Simulation summary

| compound | space group | case | theory | remark | result | lab value |
|---|---|---|---|---|---|---|
| InPbSb | #160 | - | PET-OMAD-S (machine-learned potential) | - | volume per atom 30.5 A^3/atom | - |
| disodium disulfide | #64 | - | PBEsol | doubtful | hole effective mass (harmonic mean over directions) 1.471 m_e | - |
| Fe$_7$GaN$_2$ | #123 | - | PET-OMat-S (machine-learned potential) | - | volume per atom 10.8 A^3/atom | - |
| Nb$_3$Pt$_2$ | #194 | on the lattice of Mo3Pt2 | HSE06 | - | theoretical energy gap 0.00 eV | - |
| Co$_4$Pd | #139 | - | MEAM (force field) | without LO-TO splitting | maximum zone-center phonon frequency (no LO-TO splitting) 294 cm^-1 | - |
| zirconium orthogermanate | #141 | - | HSE06 | - | volume per atom 11.7 A^3/atom | ZrGeO4 (I41/a): volume = 10.41 Å³/atom (diffraction) |
| Zr3MoCN3 | P4/mmm | - | MACE-MPA-0 (machine-learned potential) | - | volume per atom 11.8 A^3/atom | - |
| MnNiZn$_6$ | #139 | at 12 GPa | r2SCAN | - | DOS within ~0.4 eV of E$_F$ 0.311 states/eV per atom; maximum atom-resolved spin moment 3.109 Bohr magnetons | - |
| Ta$_2$Nb$_2$VC$_5$ | #160 | -0.75% biaxial strain in the (0001) plane | r2SCAN | - | theoretical energy gap 0.00 eV | - |
| Ba$_2$CoZnO$_2$S$_2$ | #156 | +3.6% biaxial strain in the (0001) plane | PBEsol | - | hole effective mass (harmonic mean over directions) 1.699 m_e; maximum atom-resolved spin moment 2.329 Bohr magnetons; elastic strain energy 16.79 meV atom⁻¹; average in-plane stress (tensile positive) 3.663 GPa | - |
| Ti$_2$GaC | #160 | - | LDA | - | DOS within ~0.2 eV of E$_F$ 0.335 states/eV per atom; mean Fermi speed 4.279 10⁵ m/s | - |
| Au2GaGe2 | Cmc21 | - | v2-sregTM | - | DOS within ~0.2 eV of E$_F$ 0.281 states/eV per atom | - |
| rock-salt yttrium(III) nitride | #225 | -1.6% biaxial strain in the (110) plane | r2SCAN | without LO-TO splitting | maximum zone-center phonon frequency (no LO-TO splitting) 255 cm^-1 | - |
| dimanganese boride | #140 | -1.5% uniaxial strain along [100] | BEEF-vdW | - | volume per atom 8.7 A^3/atom | unstrained Mn2B (I4/mcm): volume = 9.29 Å³/atom (diffraction) |
| TaPt$_5$ | #12 | - | PBEsol | - | volume per atom 15.3 A^3/atom | - |
| Pb$_3$SeOI$_2$ | #8 | - | HSE06 | - | theoretical energy gap 2.12 eV | - |
| CH2ClI | Pna21 | - | r²SCAN+D3(BJ) | - | volume per atom 19.8 A^3/atom | volume = 20.71 Å³/atom (180 K, diffraction) |
| Eu$_2$In$_6$Cd | #164 | - | PBEsol | - | formation energy per atom -0.37 eV per atom | - |
| Y$_3$MnAl$_3$SiGe | #174 | spins alternating (10-10) planes | HSE06 | - | theoretical energy gap 0.00 eV | - |
| PbClI | #62 | - | LDA (VWN) | doubtful | hole effective mass (harmonic mean over directions) 1.623 m_e | - |
| CGe$_{13}$Si$_2$ | #156 | -1% biaxial strain in the (0001) plane | GFN1-xTB (tight binding) | - | volume per atom 22.3 A^3/atom | - |
| PbGe$_{13}$Si$_2$ | #156 | - | HSE06 | doubtful: it includes the strain energy of another functional's geometry | formation energy per atom 0.08 eV per atom | - |
| Zr$_3$Ir$_2$Cu | #123 | - | SevenNet-0 (machine-learned potential) | - | elastic constant C$_{11}$ 151.2 GPa; elastic constant C$_{12}$ 158.0 GPa; elastic constant C$_{13}$ 120.6 GPa; elastic constant C$_{33}$ 144.7 GPa; elastic constant C$_{44}$ 31.07 GPa | - |
| CuAl | Pm-3m | - | LDA | doubtful: it includes the strain energy of another functional's geometry | relative energy E$_{rel}$ (reference: Cmcm structure) 34.22 meV atom⁻¹ | - |
| Hf$_3$GeN$_2$ | #194 | - | SOGGA11 | - | formation energy per atom -1.43 eV per atom | - |
| MgZnSc4Se8 | F-43m | - | r2SCAN | - | volume per atom 24.4 A^3/atom | - |
| KFeSe$_2$ | #15 | +0.75% biaxial strain in the (001) plane | TASK | - | maximum atom-resolved spin moment 3.574 Bohr magnetons | unstrained KFeSe2 (C2/c): ordered moment = 3 μB (for Fe, moment perpendicular to chain) |
| TiAlTa$_2$O$_8$ | #3 | - | r2SCAN | - | optical reflectance for 589 nm light 12.11 %; n at 589 nm 1.986; k at 589 nm 0.349; n at 193 nm 2.158; k at 193 nm 1.458 | - |
| GeC | P63/mmc | -3.6% uniaxial strain along [0001], other dimensions held | GW (G0W0@HSE06) | - | theoretical energy gap 0.71 eV | - |
| Cu2GeTe3 | Cm | Cm order | r2SCAN | - | volume per atom 27.0 A^3/atom | - |
| C$_{16}$H$_{28}$CuN$_2$O$_2$ | #15 | -0.75% biaxial strain in the (100) plane | HSE06+D3 | - | magnetic moment per atom 0.02 μ_B/atom | - |
| KPbF$_3$ | #221 | - | SevenNet-l3i5 (machine-learned potential) | - | volume per atom 22.7 A^3/atom | - |